DFT results

Q: What does PBEsol give for NaLiVF6 (P312)?
A: The volume is 11 Å³ per atom.

Task: estimate the r2SCAN+rVV10 result for iron monosilicide (Pm-3m) (ε_biax = +1% in the (111) plane).
Answer: volume 10 Å³ per atom

Task: estimate the PET-MAD-S 1.6 (machine-learned potential) result for Au3Ag2Zn (Cmmm) ([100] axis strained uniaxially by -1%).
Answer: volume 17 Å³ per atom

Task: estimate the LDA result for MgHg5SeTe5 (P3m1) ([1-100] axis strained uniaxially by -2.25%).
Answer: volume 32 Å³ per atom

Q: What does PBEsol give for Ti3Fe4Ga (P4/mmm) (+4.5% biaxial strain in the (001) plane)?
A: The volume is 13 Å³ per atom.

Task: estimate the PBEsol result for ordered W0.25Mo0.75 (P2/m).
Answer: volume 15 Å³ per atom

Q: What does MACE-MPA-0 (machine-learned potential) give for MoMnOsZn (F-43m)?
A: The volume is 14 Å³ per atom.

Q: What does PBEsol give for SrPbO2 (P-3m1)?
A: The volume is 17 Å³ per atom.

Q: What does PBEsol give for La2CuIrAs2O2 (P-4m2)?
A: The volume is 18 Å³ per atom.

Q: What does HSE06+D3 give for Ti3PtS8 (R-3m) (+1.5% biaxial strain in the (0001) plane)?
A: The volume is 20 Å³ per atom.

Task: estimate the HSE06 result for HfMn2P2 (I4/mmm).
Answer: volume 13 Å³ per atom

Task: estimate the rev-vdW-DF2 result for boron monosulfide (Fmm2).
Answer: volume 14 Å³ per atom

Q: What does r²SCAN give for MgSiB4 (P6/mmm)?
A: The volume is 9 Å³ per atom.

Q: What does PET-MAD-S 1.6 (machine-learned potential) give for Ca3In4Al2 (C2/m)?
A: The volume is 25 Å³ per atom.

Q: What does r²SCAN give for BaZrTiO5 (C2/c)?
A: The volume is 16 Å³ per atom.

Q: What does PBEsol+D3 give for GeCl2Br2 (C2/c) (under 4.5 GPa pressure)?
A: The volume is 23 Å³ per atom.

Q: What does PET-OMAD-S (machine-learned potential) give for CsPbI3 (Cmcm)?
A: The volume is 44 Å³ per atom.
When CsPbI3 (Pnma) is measured, the volume is 47.46 Å³/atom (295 K, diffraction).

Q: What does rVV10 give for C6H10Cl4N4Sn (P-1) (remark: doubtful: it relaxed to a cell whose proportions differ from the given one's by over 8%)?
A: The volume is 13 Å³ per atom.

Task: estimate the PET-OMAD-S (machine-learned potential) result for BaTiBi2 (Cmcm).
Answer: volume 32 Å³ per atom

Task: estimate the SCC-DFTB (tight binding) result for carbon (C2/m).
Answer: volume 6 Å³ per atom
In the lab, C (Fd-3m) shows a volume of 5.67 Å³/atom (323 K, diffraction).

Task: estimate the PET-MAD-S 1.6 (machine-learned potential) result for niobium diphosphide (C2/m) (ε_biax = -3% in the (010) plane).
Answer: volume 15 Å³ per atom

Q: What does PET-MAD-S 1.6 (machine-learned potential) give for VTaSiC3 (P3m1)?
A: The volume is 12 Å³ per atom.

Task: estimate the PET-OMAD-S+D3(BJ) (machine-learned potential) result for In3GaNPAs2 (Cm).
Answer: volume 22 Å³ per atom

Task: estimate the PET-OMat-S (machine-learned potential) result for Mn2Cu3Al (P4mm).
Answer: volume 13 Å³ per atom

Q: What does PBEsol give for Cu8GaGe2 (Immm)?
A: The volume is 13 Å³ per atom.

Q: What does r²SCAN give for Y4CoNi3Sn2 (Cm)?
A: The volume is 20 Å³ per atom.

Task: estimate the r²SCAN result for LuBiC3N6 (R3).
Answer: volume 16 Å³ per atom

Q: What does PET-OMat-S (machine-learned potential) give for Au2Ag2Ga (C2/c)?
A: The volume is 18 Å³ per atom.

Q: What does rVV10 give for C4H5N3O2 (P1) (under 4.5 GPa pressure)?
A: The volume is 8 Å³ per atom.
Experimentally, C4H5N3O2 (P1) at ambient pressure has a volume of 9.69 Å³/atom (105 K, diffraction).

Q: What does r2SCAN+D3(BJ)-ATM+SOC give for Hf5Ir (C2/m)?
A: The volume is 20 Å³ per atom.

Task: estimate the r²SCAN result for W5Te8 (C2/m).
Answer: volume 24 Å³ per atom

Q: What does MS-B86bl give for rutile-type ruthenium oxide (ε_biax = +0.5% in the (110) plane)?
A: The volume is 11 Å³ per atom.
In experiments on unstrained RuO2 (P42/mnm), the volume is 10.45 Å³/atom (diffraction).